First-principles data

Compound  Symmetry  Case  Functional  Remark  Calculated band gap [eV]  experimental value
NaAuTe  P63/mmc, #194  -  DFT (LDA)  -  0.00  -
Si2GeSn  P-4m2, #115  -0.5% (110) biaxial strain  DFT (LDA)  doubtful: the gap is so narrow that the bands may be crossed or inverted  0.12  -
MnIrCoNi5  Pmmm  -  DFT (PBE)  -  0.00  -
GaAlPSb  R3m, #160  -  DFT (r2SCAN)  -  0.66  -
Bi2InGaO6  P-6m2, #187  -  GW (G0W0@PBEsol)  -  2.10  -
Y2TaNbO8  C2, #5  +0.75% uniaxial deformation along [001]  hybrid DFT (HSE06)  -  5.22  -
CdHgIn2Al2O8  Pm, #6  -0.8% (001) biaxial strain  AM05  -  0.57  -
ZrTiC2  P4/mmm  -  r2SCAN+rVV10  -  0.00  -
beta-Ge3N4  P63/m, #176  -  optB88-vdW  -  2.01  -
cubic LaAlO3  Pm-3m  -  hybrid DFT (HSE06)  -  4.95  LaAlO3 (amorphous): band gap 5.6 eV
tetragonal perovskite PbTiO3  -  -3% uniaxial deformation along [100]  GW (G0W0@PBEsol)  -  3.86  -
W2SeTe3  P3m1  -1.2% uniaxial strain along [11-20]  GW (G0W0@PBE)  -  1.05  -
BaPbZr2O6  I4mm  -0.5% uniaxial strain along [100]  AM05  -  3.24  -
Ag2GaAlS4  I-4, #82  +2.4% biaxial (001) strain at constant perpendicular cell length  WC  -  1.32  -
NaNbS2  P63/mmc, #194  -2.25% (0001) biaxial strain  DFT (PBE)  -  0.67  -
In3GaP4  Pmmm, #47  pressure: 3 GPa  DFT (PBEsol)  -  0.00  In0.75Ga0.25P (P63mc): band gap 1.6 eV (nanostructure, 10 K, photoluminescence assigned to band-to-band emission)
Ge7Si  P3m1, #156  -  PBE0  -  1.22  -
GaPSe4  I-4, #82  -2.4% (001) biaxial strain  revPBE+D3(BJ)  doubtful: it relaxed to a cell whose proportions differ from the given one's by over 8%  1.02  -
AlB3As4  Imm2, #44  -  DFT (LDA)  -  0.57  -
Zn4InScO7  P63/mmc, #194  in the Zn4InGaO7 lattice  DFT (PBE)  -  1.32  -
SnGe2N4  R3m  +0.8% biaxial strain in the (0001) plane  DFT (LDA)  -  0.72  -
AlCl3  -  2D sheet, in-plane εxx = εyy = +2%  DFT (r2SCAN)  -  6.35  -
BaCaZr2O6  Cmmm, #65  -  HSE06@PBE  -  5.01  -
Sr2RuFeO6  P4/mmm, #123  -  DFT (r2SCAN)  -  0.00  -